Computed values

We ran DFT (PBE) on Ti in P6/mmm and found that its average DOS within approximately ±0.2 eV of the Fermi level is 0.977 states/eV per atom, its mean Fermi speed is 2.208 10⁵ m/s and its energy relative to bcc is -116.2 meV atom⁻¹. When NiAgIn<sub>4</sub> in I422 (+0.5% (001) biaxial strain) is calculated with r2SCAN meta-GGA, the average DOS within approximately ±0.2 eV of the Fermi level is 0.443 states/eV per atom, the ΔE vs. the undeformed cell is 0.448 meV atom⁻¹ and the mean in-plane stress σ<sub>∥</sub> (positive = tensile) is 0.700 GPa. We ran RPBE on FeCo<sub>2</sub>Pt<sub>2</sub> in I4/mmm and found that its average DOS within approximately ±0.2 eV of the Fermi level is 0.866 states/eV per atom, its spin polarisation near the Fermi level is -56.79 % and its largest local spin magnetic moment μ<sub>spin</sub> is 2.810 Bohr magnetons. When a 2D slab of LuNbSe<sub>4</sub> is calculated with DFT (PBE), the average DOS within approximately ±0.2 eV of the Fermi level is 0.157 states/eV per atom. We ran DFT-LDA on AuPd<sub>4</sub>In<sub>3</sub> in P-6m2 (remark: doubtful) and found that its average DOS within approximately ±0.2 eV of the Fermi level is 0.596 states/eV per atom. We ran LAK on TaTi<sub>2</sub>VSi<sub>4</sub> in Pmm2 (pressure: 12 GPa) and found that its average DOS within approximately ±0.2 eV of the Fermi level is 0.467 states/eV per atom. When EuAgBi in P63/mmc (+1% biaxial strain in the (0001) plane) is calculated with DFT (PBE) (remark: doubtful), the average DOS within approximately ±0.2 eV of the Fermi level is 0.148 states/eV per atom and the spin polarisation near the Fermi level is 45.57 %. We ran DFT (PBEsol) on In<sub>2</sub>GaSe<sub>3</sub> in P-3m1 and found that its average DOS within approximately ±0.2 eV of the Fermi level is 0.388 states/eV per atom. When a 2D slab of vanadium(IV) sulfide (VS<sub>2</sub>) is calculated with r2SCAN meta-GGA, the average DOS within approximately ±0.2 eV of the Fermi level is 0.773 states/eV per atom. We ran DFT (PBE) on hcp cobalt metal (-1.5% (0001) biaxial strain) and found that its average DOS within approximately ±0.2 eV of the Fermi level is 0.901 states/eV per atom, its mean Fermi speed is 3.398 10⁵ m/s, its spin polarisation near the Fermi level is -66.26 %, its largest local spin magnetic moment μ<sub>spin</sub> is 1.583 Bohr magnetons, its ΔE vs. the undeformed cell is 7.873 meV atom⁻¹ and its mean in-plane stress σ<sub>∥</sub> (positive = tensile) is -7.833 GPa. Experimentally, unstrained Co (P63/mmc) has an ordered moment of 1.71 μB (powder, for Co). We ran DFT (PBEsol) on bcc metallic silver and found that its average DOS within approximately ±0.2 eV of the Fermi level is 0.279 states/eV per atom, its mean Fermi speed is 13.73 10⁵ m/s, its C<sub>11</sub> is 109.3 GPa, its C<sub>12</sub> is 120.1 GPa and its C<sub>44</sub> is 67.60 GPa. We ran optB88-vdW on WReS2Se2 in P-6m2 and found that its average DOS within approximately ±0.2 eV of the Fermi level is 0.472 states/eV per atom.